Simulation summary

compound	space group	system	functional	remark	result	expt.
monoclinic Zr8C2N3	C2/m	(201) slab	r2SCAN	-	specific surface energy 2.17 J/m2	-
monoclinic SrAl4O7	C2/c	temperature: 300	Boltzmann equation in the hybrid HSE06	-	orientationally averaged κph at room temperature from the BTE with HSE06 force constants 8.20 W/mK; HSE06-BTE phonon thermal conductivity at room temperature, minimised over all directions 6.92 W/mK; max/min LTC anisotropy at room temperature (DFT-HSE06 + BTE) 1.52; HSE06-BTE average phonon linewidth normalized by frequency at room temperature 1.15 %; proportion of lattice thermal conductivity due to interband phonon tunnelling at room temperature (Boltzmann transport, HSE06) 6.99 %	-
Cd4BeTe5	I-4	temperature: 300	PBEsol	-	κL along the c axis at room temperature from the phonon BTE with PBEsol 3.55 W/mK	-
chalcopyrite CuGaS2	I-42d	temperature: 300	r²SCAN+rVV10	-	r2SCAN BTE lattice thermal conductivity along c at room temperature 13.45 W/mK	thermal conductivity = 9.3 W/(m K) (295 K)
tetragonal LaCoNiAs2	I-4m2	without spin polarization	r2SCAN	-	theoretical density 7.72 g/cm³; cohesive energy per atom 4.57 eV/atom; density of states at the Fermi energy 1.16 per eV per atom	-
ZrV3O9	C2/c	-	HSE06, on the structure from r²SCAN+U	-	clamped-ion dielectric permittivity ε(∞) 3.93	-
cubic W7Al	Im-3m	-	r2SCAN	-	theoretical density 17.36 g/cm³; cohesive energy per atom 7.33 eV/atom; density of states at the Fermi energy 0.847 per eV per atom	-
Rb2Sc2In2O7	P-31m	-	r2SCAN	-	compression modulus 103 GPa	-
rhombohedral Sc2Ni3Be	R-3m	(10-17) slab, without spin polarization	r2SCAN	-	workfunction 3.38 eV	-
orthorhombic HfGaGe	Cmcm	(010) slab	r2SCAN	-	specific surface energy 1.17 J/m2	-
monoclinic FeSb4	C2/m	-	PBEsol	-	shear modulus 41 GPa; Young's modulus 105 GPa	-
cubic Tl3TaSe4	I-43m	(110) slab	r2SCAN	may be polar	specific surface energy 0.49 J/m2	-
orthorhombic Zr3O3N2	Cmcm	-	HSE06	-	largest principal value of the lattice thermal conductivity tensor at room temperature (HSE06, phonon BTE) 17.90 W/mK	-
scheelite-type RbTcO4	I41/a	-	r2SCAN	-	compression modulus 22 GPa	-
tetragonal LiZn2AlSe4	I-42m	-	Boltzmann equation in r²SCAN	-	fraction of the phonon thermal conductivity carried by interband tunneling at room temperature (r2SCAN BTE) 0.73 %; κph anisotropy ratio (max/min, 300 K, r2SCAN-BTE) 1.09; smallest eigenvalue of the κL tensor at room temperature (r2SCAN-BTE) 10.53 W/mK; ⟨Γ/ω⟩ (phonon BTE, r2SCAN, 300 K) 0.77 %; directionally averaged lattice contribution to the thermal conductivity at room temperature (DFT, r2SCAN) 10.8 W/mK	-
BeAl2O4	Pnma	-	G0W0@r²SCAN	-	computed smallest direct gap from G0W0 with spin-orbit coupling 9.98 eV; computed G₀W₀+SOC gap difference Eg(direct) − Eg(fundamental) 0.00 eV	-
triclinic KEuMo2O8	P-1	-	r2SCAN	-	ΔHf -2.50 eV/atom	-
hexagonal Dy2NiAs2	P63/mmc	(10-13) slab, without spin polarization	r2SCAN	-	workfunction 3.95 eV	-
orthorhombic BaCu2SnSe4	Ama2	-	an optimally tuned hybrid (PBE-based)	-	optimally tuned αSR 31.9 %; ⟨r²⟩ − ⟨r⟩² of the Wannier function used for tuning 2.67 Å²	-
V3Sn	Cmcm	-	r2SCAN	-	theoretical density 7.20 g/cm³; formation energy ΔEcp relative to the most competing phases 52 meV/atom; cohesive energy per atom 4.41 eV/atom; density of states at the Fermi energy 0.76 per eV per atom	-
monoclinic LiBS3	P21/c	-	r²SCAN+rVV10	-	theoretical density 2.10 g/cm³; formation energy ΔEcp relative to the most competing phases 67 meV/atom; cohesive energy per atom 4.13 eV/atom	-
Sr2BiScO6	P21/c	-	r²SCAN+rVV10	-	shear modulus 78 GPa; Young's modulus 199 GPa	-
hexagonal AlSe	P63/mmc	-	AMSET without the carriers' screening of phonons (r²SCAN's bands fitted to HSE06's, with spin-orbit coupling)	-	AMSET-calculated electron mobility μe at 600 K 46 cm2/V·s; n-type PF_max at 600 K calculated with AMSET 21.5 μW/(cm K²); Seebeck coefficient calculated with AMSET at 600 K and an electron concentration of 10¹⁹ cm⁻³ -402 μV/K; maximum n-type thermoelectric figure of merit at 600 K for an assumed κL 0.82; AMSET electron mobility along the second-best axis at 600 K 46 cm2/V·s; polar optical phonon scattering rate of electrons in the pure crystal at 600 K 74.8 per ps	-
hexagonal TaV2W2Si10	P6222	-	r2SCAN	-	total magnetic moment per atom 0.00 μ_B/atom	-